Simulation summary

Crystal & Space group & System & Functional & Remark & Result & measured \\
\hline
Hg3 S2 Te2 Zn1 & Pmm2, #25 & +2.4% biaxial (001) strain at constant perpendicular cell length & DFT-r2SCAN & - & average distance from each atom to its closest neighbor 2.654 Å; shortest S–neighbor distance in the first coordination shell 2.480 Å; distance from S to its farthest first-shell neighbor 2.645 Å & - \\
Hf1 Pd2 Pt1 & P4/mmm, #123 & - & DFT-HSE06 & - & elastic tensor component C33 320.6 GPa; elastic tensor component C44 119.4 GPa; Poisson's ratio (Hill) 0.287; polycrystalline longitudinal sound velocity 4.779 km s⁻¹; transverse acoustic velocity v_T in polycrystalline form 2.613 km s⁻¹; Debye characteristic temperature from elastic data 345.4 K & - \\
Cr1 Ta7 & Cmmm, #65 & - & SevenNet-0 (machine-learned potential) & - & volume per atom 17.6 Å³/atom & - \\
N & C2/c, #15 & at a pressure of 4 GPa & PBEsol+D3(BJ) & - & lowest optical-branch frequency at the BZ center (negative for an imaginary mode) 100.9 1/cm & - \\
MgZn2Se3 & Cmc21 & - & DFT-PBEsol & - & calculated band-gap energy 1.73 eV & - \\
Mg4 O5 Zn1 & Immm, #71 & at a pressure of 8 GPa & B3LYP & - & calculated band-gap energy 5.93 eV & - \\
Au2 Ga1 Sr1 & R-3m, #166 & - & DFT (LDA) & - & enthalpy of formation -0.58 eV atom⁻¹ & - \\
Ba2 Bi1 O6 Sc1 & R-3, #148 & biaxial ε_∥ = -1%, (0001) plane & DFT-PBEsol & - & strain energy 2.469 meV per atom; average in-plane normal stress (+ tensile, − compressive) -2.760 GPa & - \\
Ti2CdC & P63/mmc & - & DFT-r2SCAN & - & ρ_ab (phonon-limited, 300 K) 11.73 uOhm cm; ρ_c (phonon-limited, 300 K) 63.37 uOhm cm; electron-phonon coupling strength λ 0.233; electron mean free path λ (300 K) 9.586 nm & - \\
Mo4 Ta1 W3 & Pmmm, #47 & biaxial ε_∥ = +1.5%, (100) plane & HISS & - & calculated band-gap energy 0.00 eV & - \\
Hf2SSe3 & P-1 & - & rev-vdW-DF2 & - & calculated band-gap energy 0.48 eV & Hf2SSe3 (alloy, P-3m1): band gap = 1.35 eV (300 K, optical absorption edge) \\
Ba2 La1 O6 Sb1 & Fm-3m, #225 & with the lattice vectors of Ba2HoSbO6 & DFT-HSE06 & without LO-TO splitting & highest optical phonon frequency at Γ 856 1/cm & - \\
Cu2 P2 Zr1 & P-3m1, #164 & +3% [0001] uniaxial strain & DFT (LDA) & - & lowest optical-branch frequency at the BZ center (negative for an imaginary mode) 112.4 1/cm & - \\
Si7C & Pmm2 & -1.6% uniaxial strain along [100] & LAK & - & volume per atom 17.3 Å³/atom & - \\
CaTi2Cu3 & P4/mmm & - & DFT (LDA) & doubtful: it includes the strain energy of another functional's geometry & enthalpy of formation -0.01 eV atom⁻¹ & - \\
Si7 Sn1 & R3, #146 & with the lattice vectors of GeSi7 & GFN1-xTB (tight binding) & - & calculated band-gap energy 0.00 eV & - \\
Si6 Ti2 W1 & C222, #21 & with the lattice vectors of WMo2Si6 & DFT-PBEsol & - & calculated band-gap energy 0.00 eV & - \\
Ir1 Pt1 Ti1 & P63/mmc, #194 & - & DFT-r2SCAN & - & calculated band-gap energy 0.00 eV & - \\
S2 Sb1 & C2/m, #12 & biaxial ε_∥ = -1%, (001) plane & PET-MAD-S 1.6+D3(BJ) (machine-learned potential) & without LO-TO splitting & highest optical phonon frequency at Γ 491 1/cm & - \\
Pb1 Rb2 Sb2 & Ibam, #72 & - & DFT-PBEsol & - & enthalpy of formation -0.23 eV atom⁻¹ & - \\
Mo1 Rh1 & P2/m, #10 & with the lattice vectors of NbRh & PET-OMat-S (machine-learned potential) & without LO-TO splitting & highest optical phonon frequency at Γ 188 1/cm & - \\
C1 Nb2 & P-3m1, #164 & biaxial ε_∥ = +2.4%, (10-10) plane & DFT-r2SCAN & - & unit cell dimension c 5.093 Å; density 7.549 g/cm3; average distance from each atom to its closest neighbor 2.182 Å; shortest Nb–neighbor distance in the first coordination shell 2.182 Å; distance from Nb to its farthest first-shell neighbor 2.226 Å; (10-10) out-of-plane strain -1.837 % & unstrained C1 Nb2 (Mo2C type, P-3m1): density = 7.85 g/cm³ (x-ray); unstrained C1 Nb2 (Mo2C type, pseudohexagonal, P-3m1): a = 3.128, c = 4.974 Å \\
Ge5 Sn1 & Cm, #8 & - & SOGGA & - & calculated band-gap energy 0.00 eV & - \\
Al1 Ru1 Ti1 & Cmcm, #63 & - & DFT-PBEsol & - & lowest optical-branch frequency at the BZ center (negative for an imaginary mode) 125.1 1/cm & - \\